Calculated properties

* C40 TaSi2 (space group P6422): r2SCAN bulk modulus 196 GPa [observed: bulk modulus = 192.5 GPa (295 K, resonant ultrasound spectroscopy)]
* Cd5SnS5Se (space group Pm), on the lattice of Pb5SnS5Se: PBEsol electron effective mass 0.31 m_e
* Sr₂CuO₂I (space group R3̄m), (0001) biaxial strain, ε = -1.6%: r2SCAN energy relative to the unstrained cell 4.329 meV/atom, mean in-plane stress, positive in tension -1.713 GPa
* CoPdNi (space group Imm2), (001) biaxial strain, ε = -0.8%: PBEsol+DMFT largest lasting moment of a d shell in the paramagnet 1.562 μB, largest instantaneous moment of a d shell 1.859 μB, mass enhancement of the quasiparticles 3.906